Calculated properties

In experiments on SnPbO3 (Fd-3m), the band gap is 2.8 eV (powder, UV-vis diffuse reflectance). According to GW (G₀W₀@PBE), SnPbO3 [#99] has a calculated minimum direct band gap of 3.591 eV.
At the DFT-PBEsol level, In4AsSb3 [#160] shows a formation enthalpy of -0.08 eV/atom.
According to DFT (LDA), Zn3Mg4O7 [#8] (+3% [001] uniaxial strain) has a calculated minimum direct band gap of 2.526 eV.
According to DFT-PBEsol, CdK2Se2O6 [#166] (keeping the Rb2CdSe2O6 lattice) has a lowest ω_opt(Γ) (< 0 if imaginary) of -49.48 1/cm, an average high-frequency dielectric constant of 3.169, an isotropically averaged refractive index n(λ → ∞) of 1.780 and a birefringence n_∥ − n_⊥ relative to the optic axis of -0.214.
At the DFT-PBEsol level, a freestanding sheet of VWSe4 (keeping the WMoSe4 lattice) shows a calculated band gap E_g of 0.00 eV.
According to MACE-MPA-0 (machine-learned potential), CoMnTa6C8 [#12] (+2% isotropic strain within the (100) plane) has an energy difference ΔE with respect to the unstrained lattice of 10.71 meV per atom and a mean biaxial stress (tension positive) of 8.104 GPa.
According to SevenNet-0 (machine-learned potential), MoVN2 [#166] has a V/N of 9.5 Å3/atom.
At the PBE+D3(BJ) level, AlInS3 [#8] (-3% [010] uniaxial strain) shows a directional harmonic mean hole mass ⟨1/m_h*⟩⁻¹ of 0.585 mₑ, an energy difference ΔE with respect to the unstrained lattice of 5.641 meV per atom and a stress along the uniaxial loading direction (positive for tension) of -2.974 GPa.
According to DFT-r2SCAN, ScCdInO4 [Imma] (+1.5% uniaxial strain along [100]) has an electron band mass of 0.28 mₑ.
At the DFT-PBEsol level, K3TeF [#221] (+2.4% isotropic strain within the (001) plane) shows an electron band mass of 0.27 mₑ.
At the DFT-PBE level, Cu2ZrHfSi4 [#99] (-2% isotropic strain within the (001) plane) shows a V/N of 15.2 Å3/atom.
At the DFT-PBEsol level, GeSi3O8 [P3] (at 1.5 GPa) shows an electron band mass of 0.61 mₑ.
At the DFT-PBEsol level, In2GaPAs2 [P3m1] (+3% uniaxial strain along [0001], other dimensions held) shows an energy difference ΔE with respect to the unstrained lattice of 8.285 meV per atom and a stress along the uniaxial loading direction (positive for tension) of 3.474 GPa.
At the DFT (LDA) level, Ni3PtSi4 [#146] (+2.4% [0001] uniaxial strain, lateral dimensions fixed) shows an average nearest-neighbor distance ⟨d_NN⟩ of 2.364 Å, a d_min(Si–first shell) of 2.341 Å and a maximum distance from Si to its first-shell neighbors of 3.001 Å.
According to MACE-MPA-0 (machine-learned potential), In4P3Cl3 [#8] has a lowest ω_opt(Γ) (< 0 if imaginary) of 14.70 1/cm.
At the GFN1-xTB (tight binding) level, ZrSn4Ge3 [#156] shows a V/N of 29.2 Å3/atom.
At the DFT-PBE level, TaSi3Ge4 [#215] shows a lowest ω_opt(Γ) (< 0 if imaginary) of 67.56 1/cm.
According to PET-OMat-S (machine-learned potential), CuPt-ordered InGaAs2 [R3m] (+3% biaxial strain in the (0001) plane) has a V/N of 28.0 Å3/atom.
According to DFT-r2SCAN, YSb [Fm-3m] (on the lattice of ScSb) has a DOS within ~0.2 eV of E_F of 0.123 states/eV per atom.
According to SevenNet-0 (machine-learned potential), Nb2WCN2 [P3m1] (-0.8% uniaxial strain along [0001]) has a V/N of 11.1 Å3/atom.
According to DFT-PBEsol, Cu2Au [#139] (-1% [110] uniaxial strain) has an a-axis lattice constant of 3.024 Å, a unit cell dimension c of 8.681 Å, a ρ of 13.55 g/cc, an average nearest-neighbor distance ⟨d_NN⟩ of 2.524 Å, a d_min(Cu–first shell) of 2.468 Å and a maximum distance from Cu to its first-shell neighbors of 3.097 Å.
In experiments on BaZrO3 (Pm-3m), the density is 6.26 g/cm³ (cubic, theoretical density) and a = 4.19 Å. At the DFT-PBEsol level, cubic BaZrO3 [Pm-3m] shows a ρ of 6.240 g/cc, an average nearest-neighbor distance ⟨d_NN⟩ of 2.269 Å, an a-axis lattice constant of 4.191 Å and an average nearest-neighbor distance at the 6-coordinate Zr site of 2.095 Å.
According to DFT-PBE, NbTa3O10 [#6] has a d_min(Nb–first shell) of 1.894 Å and a maximum distance from Nb to its first-shell neighbors of 2.258 Å.
At the DFT-PBEsol level, SnZrHf2O8 [#1] shows a V/N of 11.6 Å3/atom.
At the SevenNet-0 (machine-learned potential) level, zincblende SnC shows a Voigt–Reuss–Hill shear modulus of 73.45 GPa, an isotropic Young's modulus in the Voigt–Reuss–Hill (VRH) scheme of 190.7 GPa, a C11 of 220.7 GPa, a C12 of 125.3 GPa, a C44 of 98.15 GPa and a Hill-averaged Poisson ratio of 0.298.
At the RPBE level, Nb2Ta3C5 [#166] (+2% [11-20] uniaxial strain, lateral dimensions fixed) shows a DOS within ~0.2 eV of E_F of 0.336 states/eV per atom.
At the DFT-PBE level, TaPb2ScO6 [#25] (+2% [001] uniaxial strain) (remark: doubtful) shows a directional harmonic mean hole mass ⟨1/m_h*⟩⁻¹ of 0.622 mₑ.
According to TPSS, NiCoGeSi [#4] has a V/N of 11.5 Å3/atom.
According to DFT (LDA), TiGeC2 [P63mc] (+1.6% biaxial strain in the (0001) plane) has a lowest ω_opt(Γ) (< 0 if imaginary) of 84.85 1/cm.
At the DFT (LDA) level, VTaN2 [#25] shows a DOS within ~0.2 eV of E_F of 0.107 states/eV per atom.
At the PBE+D3(BJ) level, YLaTe6 [#38] (+1.6% isotropic strain within the (001) plane) shows an a-axis lattice constant of 4.388 Å, a cell length b of 4.386 Å, a unit cell dimension c of 25.38 Å, a ρ of 6.754 g/cc, an average nearest-neighbor distance ⟨d_NN⟩ of 3.152 Å and a d_min(La–first shell) of 3.251 Å.
At the DFT-PBEsol level, Ti3HfN4 [#12] (-1.2% isotropic strain within the (100) plane) shows a DOS within ~0.4 eV of E_F of 0.386 states/eV per atom, an energy difference ΔE with respect to the unstrained lattice of 5.158 meV per atom and a mean biaxial stress (tension positive) of -6.787 GPa.